Cd4SSe2Te in P3m1, point defect V_Cd× (next to 3 S and 1 Se), simulation box of 32 atoms; DFT-LDA; theoretical widest gap in the density of states around EF 0.435 eV; theoretical E_LUMO − E_HOMO 0.000 eV
MgZn2O3 in P3m1; HSE06@PBE; theoretical widest gap in the density of states around EF 2.869 eV; theoretical E_LUMO − E_HOMO 2.869 eV; vs observed: MgZn2O3 (alloy, P63mc): band gap = 3.99 eV (film, optical transmission)
BaTiO3 in Pm, neutral Ti vacancy, 30-atom cell; DFT (PBE); theoretical widest gap in the density of states around EF 2.444 eV; theoretical E_LUMO − E_HOMO 0.000 eV; vs observed: BaTiO3 (perovskite): band gap = 3.2 eV (approximate, undoped)
GeSi2O6 in C2; HSE06@PBE; theoretical widest gap in the density of states around EF 6.686 eV; theoretical E_LUMO − E_HOMO 6.686 eV
MgCdHgTe3 in P3m1, point defect Li_Mg, 1 of 4 replaced; optB88-vdW; theoretical widest gap in the density of states around EF 0.633 eV; theoretical E_LUMO − E_HOMO 0.000 eV
MnS in R-3m, point defect V_S×, simulation box of 28 atoms; PBEsol+U; theoretical widest gap in the density of states around EF 1.280 eV; theoretical E_LUMO − E_HOMO 1.280 eV
Be3Cd2Zn2Te7 in R3m, point defect As_Te (site 1 of 7), 14.3% As doping; PBE+U (remark: doubtful); theoretical widest gap in the density of states around EF 0.921 eV
MoSSe in P3m1; HSE06@PBE; theoretical widest gap in the density of states around EF 1.111 eV; theoretical E_LUMO − E_HOMO 1.111 eV; vs observed: MoSSe (P3m1): band gap = 1.96 eV (film, 1 layer, 13 K, scanning tunnelling spectroscopy)
NaS2 in I-42d, neutral Na vacancy (6-fold site), 24-atom cell; DFT (PBE); theoretical widest gap in the density of states around EF 1.814 eV; theoretical E_LUMO − E_HOMO 0.000 eV
GaAlO3 in R32, point defect Ge_Al, 1 of 8 replaced; DFT-LDA; theoretical widest gap in the density of states around EF 2.804 eV; theoretical E_LUMO − E_HOMO 0.000 eV; vs observed: GaAlO3 (alloy, R-3c): band gap = 6.45 eV (film, XPS energy-loss onset)
InGaZnO4 in R3m, point defect Cd_Ga, 1 of 4 replaced; PBE+D3(BJ); theoretical widest gap in the density of states around EF 1.205 eV; theoretical E_LUMO − E_HOMO 0.000 eV; vs observed: undoped InGaZnO4 (R-3m): band gap = 3.27 eV (powder, optical gap)
Mg3ZnS2Te2 in Cmm2, Se substituting for S, 1 in 8; PBE0@PBE; theoretical widest gap in the density of states around EF 3.025 eV; theoretical E_LUMO − E_HOMO 3.025 eV
corundum-type Ga2O3, point defect V_Ga×, simulation box of 40 atoms; DFT-LDA; theoretical widest gap in the density of states around EF 2.929 eV; theoretical E_LUMO − E_HOMO 0.000 eV; vs observed: undoped Ga2O3 (α, corundum, R-3c): band gap = 5.1 eV
ScIn3O6 in R3, point defect Cd_Sc, 1 of 4 replaced; DFT (PBEsol); theoretical widest gap in the density of states around EF 1.639 eV; theoretical E_LUMO − E_HOMO 0.000 eV
MgCdZnO3 in Cm, point defect In_Zn, 1 of 6 replaced; DFT (PBEsol); theoretical widest gap in the density of states around EF 0.628 eV; theoretical E_LUMO − E_HOMO 0.000 eV
Cu8O3S in P-42m, point defect V_O× (site 2 of 2), simulation box of 24 atoms; DFT (PBEsol); theoretical widest gap in the density of states around EF 0.559 eV; theoretical E_LUMO − E_HOMO 0.559 eV
Ga3AlN4 in Cm, neutral Ga vacancy (site 3 of 6), 32-atom cell; DFT (PBE); theoretical widest gap in the density of states around EF 0.905 eV; theoretical E_LUMO − E_HOMO 0.031 eV; vs observed: Ga3AlN4 (alloy, P63mc): band gap = 3.95 eV (film, 106 nm, 300 K, spectroscopic ellipsometry)
SnGeSeTe in R3m; revPBE; theoretical widest gap in the density of states around EF 0.430 eV; theoretical E_LUMO − E_HOMO 0.430 eV
Bi2BrI5 in Cm; PBE+D3(BJ); theoretical widest gap in the density of states around EF 2.173 eV; theoretical E_LUMO − E_HOMO 2.173 eV
ScGaAl6N8 in C2/m; SCAN; theoretical widest gap in the density of states around EF 3.152 eV; theoretical E_LUMO − E_HOMO 3.152 eV
MoSeTe in P-6m2, point defect Nb_Mo (next to 6 Se), 1 of 8 replaced; rev-vdW-DF2; theoretical widest gap in the density of states around EF 0.401 eV; theoretical E_LUMO − E_HOMO 0.000 eV
InGaAl4N6 in Cm, point defect S_N (site 5 of 6), 16.7% S doping; HSE06 hybrid DFT (remark: doubtful: the moment doesn't fit the electron count, so bands are partly filled on this k-mesh); theoretical widest gap in the density of states around EF 1.413 eV; theoretical E_LUMO − E_HOMO 0.000 eV; net spin magnetic moment per cell 0.747 μB; maximum local spin moment 0.126 μB
6H-SiC; PBE0; theoretical widest gap in the density of states around EF 3.700 eV; theoretical E_LUMO − E_HOMO 3.700 eV; vs observed: band gap = 3.03 eV (6H)
Li2SnWO6 in R3, point defect Hg_Li (site 1 of 2), 1 of 8 replaced; DFT (PBEsol); theoretical widest gap in the density of states around EF 2.471 eV; theoretical E_LUMO − E_HOMO 0.000 eV
2H-WSe2 in P63/mmc; HSE06@PBE; theoretical widest gap in the density of states around EF 1.313 eV; theoretical E_LUMO − E_HOMO 1.313 eV; vs observed: band gap = 1.2 eV (n-type)
Mo2S2SeTe in P3m1; r2SCAN meta-GGA; theoretical widest gap in the density of states around EF 0.341 eV; theoretical E_LUMO − E_HOMO 0.341 eV
W2Mo2S3Se5 in P3m1; PBE0@PBE; theoretical widest gap in the density of states around EF 1.659 eV; theoretical E_LUMO − E_HOMO 1.659 eV
Ga3Al9O17N in P1; DFT (PBEsol); theoretical widest gap in the density of states around EF 2.707 eV; theoretical E_LUMO − E_HOMO 1.063 eV
ZrSn2S6 in P-3m1, point defect Hf_Zr, 1 of 4 replaced; DFT-LDA; theoretical widest gap in the density of states around EF 0.698 eV; theoretical E_LUMO − E_HOMO 0.698 eV
KI in Immm, point defect S_I, -2.25% (110) epitaxial strain, dopant fraction 1/16; r2SCAN0 (remark: doubtful); theoretical widest gap in the density of states around EF 3.146 eV; vs observed: undoped KI (Fm-3m): band gap = 6.3 eV (direct)
AgBS2 in I-42d, Pb substituting for Ag, 12.5% Pb; RPBE; theoretical widest gap in the density of states around EF 1.418 eV; theoretical E_LUMO − E_HOMO 0.000 eV
ScAl3O6 in Cm, point defect V_O× (next to 1 Al and 2 Sc), simulation box of 30 atoms; SCAN; theoretical widest gap in the density of states around EF 2.022 eV; theoretical E_LUMO − E_HOMO 1.581 eV